RbMn2AsS (I4mm) by r2SCAN+rVV10 -> volume 23.3 Å³ per atom
monoclinic CsAg$_3$Se$_2$ (C2/m, #12) by r2SCAN+rVV10 -> volume 25.6 Å³ per atom; vs experiment: volume = 26.02 Å³/atom (diffraction)
monoclinic LiFe$_2$F$_6$ (C2/m, #12) by PBE -> volume 11.9 Å³ per atom; vs experiment: LiFe2F6 (P42nm): volume = 11.34 Å³/atom (diffraction)
tetragonal CuBr (I4/m, #87) by r2SCAN+D4 -> volume 20.2 Å³ per atom; vs experiment: CuBr (F-43m): volume = 23.03 Å³/atom (diffraction)
Rb3LaBr6 (R-3c) by r2SCAN -> volume 42.2 Å³ per atom
trigonal TlAlSi$_2$Te$_6$ (P312, #149) by HSEsol -> volume 30.1 Å³ per atom
LiZr2Si2 (P4/mbm) by PBE -> volume 17.6 Å³ per atom
rhombohedral YCl$_3$ (R$\bar{3}$, #148) by r2SCAN+D4 -> volume 30.7 Å³ per atom; vs experiment: YCl3 (C2/m): volume = 31.05 Å³/atom (diffraction)
hexagonal Ti$_2$GeN (P6$_3$/mmc, #194) by r2SCAN -> volume 12.7 Å³ per atom
tetragonal KN$_3$ (P4/mmm, #123) by PBEsol -> volume 17.1 Å³ per atom; vs experiment: KN3 (I4/mcm): volume = 16.62 Å³/atom (diffraction)
monoclinic KNiRuO$_4$ (Pm, #6) by r2SCAN+U -> volume 13.9 Å³ per atom
cubic MgSc$_2$S$_4$ (Fd$\bar{3}$m, #227) by r2SCAN+D3 -> volume 21.3 Å³ per atom; vs experiment: volume = 21.43 Å³/atom (diffraction)
monoclinic MnPO$_4$ (P2$_1$/c, #14) by r2SCAN+U+rVV10 -> volume 13.5 Å³ per atom
cubic Ba$_2$HgBi$_6$ (Fm$\bar{3}$m, #225) by r2SCAN+rVV10 -> volume 34.7 Å³ per atom
orthorhombic Li$_2$FeO$_3$ (Fdd2, #43) by r2SCAN+U -> volume 8.5 Å³ per atom
rhombohedral Sr$_2$NI (R$\bar{3}$m, #166) by PBE -> volume 27.4 Å³ per atom; vs experiment: volume = 26.69 Å³/atom (150 K, diffraction)